Calculated properties

Na<sub>2</sub>Ta<sub>4</sub>O<sub>11</sub> (No. 167); r2SCAN+D4; lattice constant a: 6.203 Å; lattice constant c: 36.621 Å [experimental value: a = 6.209, c = 36.619 Å (natrotantite)]
C14 TaMn<sub>2</sub>; optB88-vdW (remark: in its own antiferromagnetic order); net moment: 0.0 μB per atom
rock-salt CsH; DFT-r2SCAN; bulk modulus: 10 GPa [experimental value: bulk modulus = 8 GPa (NaCl structure)]
Pb<sub>5</sub>Ge<sub>3</sub>O<sub>11</sub> (No. 143); HSE06+D3; lattice constant a: 10.170 Å; lattice constant c: 10.610 Å [experimental value: a = 10.19, c = 10.624 Å (diffraction)]
LuFe2O4 (R-3m); MS2 (remark: in its own antiferromagnetic order); net moment: 0.0 μB per atom [experimental value: net moment = 0.414 μB/atom (a saturated moment, from the magnetisation)]
ilmenite CoTiO<sub>3</sub>; PBE0 (remark: in its own antiferromagnetic order); net moment: 0.0 μB per atom
B2 TiCo (Pm-3m); OFR2; lattice constant a: 2.969 Å [experimental value: a = 2.986 Å (CsCl type)]
NbAu<sub>2</sub> (No. 191); r2SCAN0; lattice constant a: 4.650 Å; lattice constant c: 2.708 Å [experimental value: a = 4.63, c = 2.73 Å (diffraction)]
Mg<sub>3</sub>Al<sub>2</sub>Si<sub>3</sub>O<sub>12</sub> (No. 230); MS2; energy of formation: -2.9 eV per atom [experimental value: formation enthalpy = -6286.5 kJ/mol (pyrope, 298 K, assessed for consistency with phase equilibria)]
marcasite-type RuP<sub>2</sub> (No. 58); DFT-r2SCAN; calculated band gap: 0.6 eV [experimental value: optical gap = 0.8 eV (300 K, direct)]
Ba5Ta4O15 (P-3m1); DFT (LDA); electronic permittivity: 4.89
cubic Laves phase ZrMo<sub>2</sub>; LAK; energy of formation: -0.1 eV per atom [experimental value: formation enthalpy = -17.4 kJ/mol (powder, high-temperature direct synthesis calorimetry)]
WAl<sub>4</sub> (No. 8); DFT (LDA); volume: 16 Å³ per atom
NaCl-type SrO, structure relaxed at the r²SCAN level; PBE0; calculated least direct gap: 5.63 eV [experimental value: smallest direct gap = 5.79 eV (NaCl structure, 2 K, at X)]
CsCu2I3 (Cmcm); PBE+D3; volume: 34 Å³ per atom [experimental value: volume = 34.94 Å³/atom (diffraction)]
BiCuOSe (No. 129); DFT-HSE06; volume: 17 Å³ per atom
Tl<sub>4</sub>Ta<sub>2</sub>S<sub>11</sub> (No. 2); DFT-r2SCAN; cohesive energy: 4.02 eV per atom
corundum (Al<sub>2</sub>O<sub>3</sub>); HSE06+D3; Debye temperature: 1059 K [experimental value: Debye temperature = 900 K (sapphire)]
WOCl<sub>4</sub> (No. 79); r2SCAN+rVV10; lattice constant a: 8.429 Å; lattice constant c: 3.901 Å [experimental value: a = 8.48, c = 3.995 Å (crystal structure determination)]
wolframite-type MgWO4 (P2/c); BEEF-vdW (remark: without LO-TO splitting); top optical phonon: 884 cm⁻¹ [experimental value: highest zone-centre phonon = 917 cm⁻¹ (Raman spectroscopy)]
demicheleite-(Cl) (BiSCl) (Pnma); r2SCAN+D4; calculated least direct gap: 2.28 eV [experimental value: band gap = 1.89 eV (SbSI type)]
Ru<sub>2</sub>VSi (No. 225); r2SCAN0; calculated band gap: 0.7 eV
YBCO (Ba2YCu3O7); revPBE (remark: without LO-TO splitting); top optical phonon: 538 cm⁻¹
MAX-phase Ti<sub>2</sub>GeC; BEEF-vdW; longitudinal speed of sound: 7.29 km/s; transverse speed of sound: 4.38 km/s; Debye temperature: 606 K [experimental value: Debye temperature = 728 K (211 MAX phase, from elastic constants)]